First-principles data

Q: What does DFT-PBEsol give for Ce3ZrO8 (space group P4/mmm) (started as P-4m2)?
A: The calculated band-gap energy is 1.92 eV.

Q: What does DFT-PBE give for hexagonal AgSn₂ (space group P6/mmm)?
A: The V/N is 24.7 Å3/atom.

Task: estimate the MACE-MPA-0 (machine-learned potential) result for Pb2HfGeN4 (space group Cm) (+3% uniaxial strain along [100]).
Answer: V/N 17.2 Å3/atom

Q: What does DFT-PBE give for orthorhombic CaCu₃Zn₂ (space group Cmmm)?
A: The a-axis lattice constant is 5.254 Å, the cell length b is 8.910 Å, the lattice constant c is 4.130 Å, the density is 6.210 g/cm³, the average nearest-neighbour interatomic distance is 2.618 Å and the min. Cu–1NN distance is 2.523 Å.

Q: What does DFT-PBEsol give for hexagonal LuPO₄ (space group P6₂22)?
A: The V/N is 13.6 Å3/atom.
In the lab, LuPO4 (I41/amd) shows a volume of 11.45 Å³/atom (diffraction).

Task: estimate the PW91 result for tetragonal Sr₂PbTiO₆ (space group I4/m).
Answer: calculated band-gap energy 1.76 eV

Task: estimate the DFT-PBEsol result for sulvanite Cu₃NbS₄ (space group P4̄3m).
Answer: static εr 7.1

Q: What does HSEsol give for cubic PbMgFeH₆ (space group F4̄3m) (4 GPa)?
A: The calculated direct band gap is 2.343 eV.